* Cd2ZnTe3 (space group #119): revPBE+D3(BJ) computed min. direct gap 1.161 eV
* In3Al2P3As2 (space group #160): GGA-PBEsol formation energy from the elements -0.30 eV per atom
* CoCu4(100) slab (space group #12), thickness t = 11.0 Å: EAM (force field) surface formation energy 1.80 J/m²
* Mo3Co2Si3 (space group #63): SevenNet-l3i5 (machine-learned potential) B0 220 GPa
* NbC(110) slab (space group #216), thickness t = 10.2 Å: GGA-PBE DOS near EF (about ±0.2 eV) 0.466 states/eV per atom
* orthorhombic GeS, two-dimensional structure, layer count 3: DFT-LDA electron affinity 3.72 eV [observed: GeS (Pnma): electron affinity = 4.11 eV (photoemission ionisation energy minus band gap)]
* Li3In (space group #225): r²SCAN computed band gap 0.00 eV
* W3MoS6Se2 (space group P3m1), neutral Li interstitial, 36-atom cell, from the pure elements: PBE+D3(BJ) (remark: doubtful) formation energy E_f -0.62 eV
* Cd5S2SeTe2 (space group #160): GGA-PBE (remark: doubtful: it includes the strain energy of another functional's geometry) formation energy from the elements -0.59 eV per atom
* MgGeAs2(010) slab (space group #33), thickness t = 8.4 Å: PBE+D3(BJ) electron affinity 4.09 eV
* inverse spinel MgGa2O4 (space group #74), Ga_{Mg}[0] center, relative to the pure elements, supercell of 28 atoms: GGA-PBEsol formation energy E_f 3.40 eV
* Hf3Si3N8 (space group #146), Cu_{i}[0] center, relative to the pure elements, supercell of 28 atoms: GGA-PBEsol formation energy E_f 3.34 eV